DFT results

| crystal | symmetry | system | experimental value | method | remark | result |
|---|---|---|---|---|---|---|
| Sn2PdCa | Cmcm, No. 63 | axes a < c < b | a = 4.427, b = 11.138, c = 7.456 Å (X-ray diffraction, on the paper's own axes) | DFT-r2SCAN | - | a-axis length 4.449 Å; lattice constant b 11.235 Å; c lattice constant 7.439 Å |
| a random zinc-blende Ga0.75Al0.25Sb alloy | - | - | - | DFT-r2SCAN | - | a-axis lattice constant 6.145 Å; Al-Sb bond length (average) 2.670 Å; Ga-Sb bond length (average) 2.658 Å |
| PdMgCa | Pnma, No. 62 | lattice parameters b < a < c | - | DFT-r2SCAN | - | a-axis length 7.342 Å; lattice constant b 4.300 Å; c lattice constant 8.491 Å |
| Ruddlesden-Popper phase Sr3Sn2O7 | - | orthorhombic Cmc2_1, stress-free, axes of the undistorted Ruddlesden-Popper cell, a ≤ b | - | r²SCAN+rVV10 | - | cell length a 4.047 Å; lattice constant b 4.047 Å; c lattice parameter 20.658 Å; V/Z 169.18 Å^3 |
| Cu | Fm-3m | under a constant hydrostatic pressure of 4 GPa | Cu (cubic, Fm-3m) at ambient pressure: a = 3.61 Å | RPBE | - | a-axis length 3.636 Å |
| polar orthorhombic (Pca21) Hf0.5Zr0.5O2 | - | (001) film at +1% biaxial strain, one quasi-random Hf16Zr16O64 cell | - | DFT-PBEsol | not checked against measurements | a-axis lattice parameter 5.295 Å; b 5.085 Å; c-axis lattice constant 5.024 Å |
| wurtzite Ga0.75Sc0.25N with Lu on 12.5% of the cation sites | - | stress-free, one quasi-random Ga30Sc12Lu6N48 cell | - | r²SCAN+rVV10 | not checked against measurements | a-axis lattice parameter 3.346 Å; c-axis lattice constant 5.177 Å |
| magnesium-doped wurtzite ZnO (25% of cation sites) | - | σ = 0, single SQS configuration, Zn36Mg12O48 | - | DFT-PBEsol | not checked against measurements | a-axis lattice parameter 3.240 Å; c-axis lattice constant 5.189 Å |
| Ni3Sn-type Rh3Mo | - | - | a = 5.456, c = 4.35 Å | DFT-r2SCAN | - | a-axis length 5.4617 Å; c lattice constant 4.3365 Å |
| lanthanum-doped wurtzite Al0.67Sc0.33N (4.17% of cation sites) | - | σ = 0, single SQS configuration, Al30Sc16La2N48 | - | DFT-HSE06 | not checked against measurements | a-axis lattice parameter 3.299 Å; c-axis lattice constant 5.039 Å |
| Al3Cu2 | P-3m1, No. 164 | - | a = 4.106, c = 5.094 Å (τ3) | DFT-r2SCAN | - | a-axis length 4.102 Å; c lattice constant 4.991 Å |
| Zn and Hf co-doped wurtzite AlN (8.33% and 8.33% of cation sites, respectively) | - | (0001) film, -3% biaxial strain, one Al40Zn4Hf4N48 SQS | - | DFT-PBEsol | not checked against measurements | a-axis lattice parameter 3.074 Å; c-axis lattice constant 5.121 Å |
| zinc blende AlN with Zn on 12.5% of the cation sites and Zr on 12.5% of the cation sites | - | stress-free, one quasi-random Al36Zn6Zr6N48 cell | - | DFT (LDA) | not checked against measurements | a-axis lattice parameter 4.437 Å |
| gallium-doped wurtzite AlN (8.33% of cation sites) | - | σ = 0, single SQS configuration, Al44Ga4N48 | - | r²SCAN+rVV10 | - | a-axis lattice parameter 3.109 Å; c-axis lattice constant 4.993 Å |
| magnesium-doped wurtzite ZnO (4.17% of cation sites) | - | σ = 0, single SQS configuration, Zn46Mg2O48 | - | DFT (LDA) | not checked against measurements | a-axis lattice parameter 3.189 Å; c-axis lattice constant 5.150 Å |
| vacancy-compensated Ca-doped Pca2₁ Hf0.5Zr0.5O2, Ca on 3.12% of cation sites and vacancies on 1.56% of O sites | - | (111) film, -2% biaxial strain, one Zr16Hf15CaO63 SQS | - | DFT-r2SCAN | not checked against measurements | a-axis lattice parameter 5.221 Å; b 5.026 Å; c-axis lattice constant 5.069 Å |
| indium-doped wurtzite GaN (16.7% of cation sites) | - | (0001) film, 0% biaxial strain, one Ga40In8N48 SQS | - | DFT-PBEsol | not checked against measurements | a-axis lattice parameter 3.241 Å; c-axis lattice constant 5.271 Å |
| polar orthorhombic (Pca21) ZrO2 with Ti on 6.25% of the cation sites | - | (111) film at +1% biaxial strain, one quasi-random Zr30Ti2O64 cell | - | DFT-PBEsol | not checked against measurements | a-axis lattice parameter 5.282 Å; b 5.046 Å; c-axis lattice constant 5.067 Å |
| hafnium-doped wurtzite Al0.75Sc0.25N (6.25% of the cation sites) with 2.08% compensating cation vacancies | - | σ = 0, single SQS configuration, Al32Sc12Hf3N48 | - | DFT-r2SCAN | not checked against measurements | a-axis lattice parameter 3.276 Å; c-axis lattice constant 4.942 Å |
| anatase TiO2 co-doped with 1 Sr on Ti and 2 F on O sites per 16 formula units | - | lowest-energy arrangement identified, zero stress, space group P-4m2, ideal anatase cell setting with a ≤ b | - | DFT-PBEsol | not checked against measurements | cell length a 3.775 Å; lattice constant b 3.775 Å; c lattice parameter 10.025 Å; V/Z 35.71 Å^3 |
| KTaO3 with the perovskite structure | - | coherent (001) layer, biaxial misfit strain um = +1%, Amm2 phase, pseudo-cubic axes ordered a ≤ b | - | DFT (LDA) | not checked against measurements | cell length a 3.997 Å; lattice constant b 3.997 Å; c lattice parameter 3.943 Å; V/Z 62.99 Å^3; average bond angle at the anions bridging octahedra 177.6 deg |
| Zn17Y2 | R-3m, No. 166 | - | - | DFT-r2SCAN | - | a (hexagonal axes) 8.857 Å; c (hexagonal axes) 12.954 Å |
| GaN in the flat-layer P6_3/mmc-type hexagonal structure (planarity imposed), with Zn on 4.17% and Hf on 4.17% of cation sites | - | σ = 0, single SQS configuration, Ga44Zn2Hf2N48 | - | r²SCAN+rVV10 | not checked against measurements | a-axis lattice parameter 3.322 Å; c-axis lattice constant 4.706 Å |
| wurtzite Ga0.75Sc0.25N with B on 4.17% of the cation sites | - | stress-free, one quasi-random Ga34Sc12B2N48 cell | - | DFT (LDA) | not checked against measurements | a-axis lattice parameter 3.215 Å; c-axis lattice constant 5.099 Å |
| wurtzite Al0.75Sc0.25N with Zr on 6.25% of the cation sites and compensating vacancies on 2.08% of the cation sites | - | stress-free, one quasi-random Al32Sc12Zr3N48 cell | - | r²SCAN+rVV10 | not checked against measurements | a-axis lattice parameter 3.276 Å; c-axis lattice constant 4.933 Å |
| polar Pca2₁ phase of ZrO2 with 6.25 cat.% Y and F on 3.12% of anion sites | - | σ = 0, single SQS configuration, Zr30Y2O62F2 | - | r²SCAN+rVV10 | not checked against measurements | a-axis lattice parameter 5.287 Å; b 5.078 Å; c-axis lattice constant 5.108 Å |
| NaTl-type ZnLi | - | - | a = 6.222 Å (NaTl type (B32)) | RPBE | - | a-axis length 6.267 Å |
| PtBaSb | P-6m2, No. 187 | - | a = 4.535, c = 4.884 Å (ordered AlB2 type) | DFT-r2SCAN | without dispersion, so weakly bound layers or chains may lie too far apart | a-axis length 4.571 Å; c lattice constant 4.948 Å |
| layered hexagonal (held flat) AlN with Y on 8.33% of the cation sites, with the dopants confined to every second basal plane | - | stress-free, Al44Y4N48 cell | - | DFT-r2SCAN | not checked against measurements | a-axis lattice parameter 3.345 Å; c-axis lattice constant 4.281 Å |
| perovskite SrTiO3/BaTiO3 (111) superlattice | - | 1/1 cation-plane sequence, zero-stress R3m structure, pseudocubic axis convention a ≤ b ≤ c | - | DFT-PBEsol | not checked against measurements | cell length a 3.943 Å; lattice constant b 3.943 Å; c lattice parameter 3.943 Å; V/Z 61.29 Å^3; average bond angle at the anions bridging octahedra 173.8 deg; largest deviation of α, β or γ from 90° 0.1 deg |
| wurtzite AlN with Zn on 6.25% of the cation sites and Mo on 2.08% of the cation sites | - | stress-free, one quasi-random Al44Zn3MoN48 cell | - | DFT (LDA) | not checked against measurements | a-axis lattice parameter 3.105 Å; c-axis lattice constant 4.959 Å |
| AgMgLa | P-62m, No. 189 | - | a = 7.853 Å (ZrNiAl type) | DFT-r2SCAN | - | a-axis length 7.939 Å; c lattice constant 4.340 Å |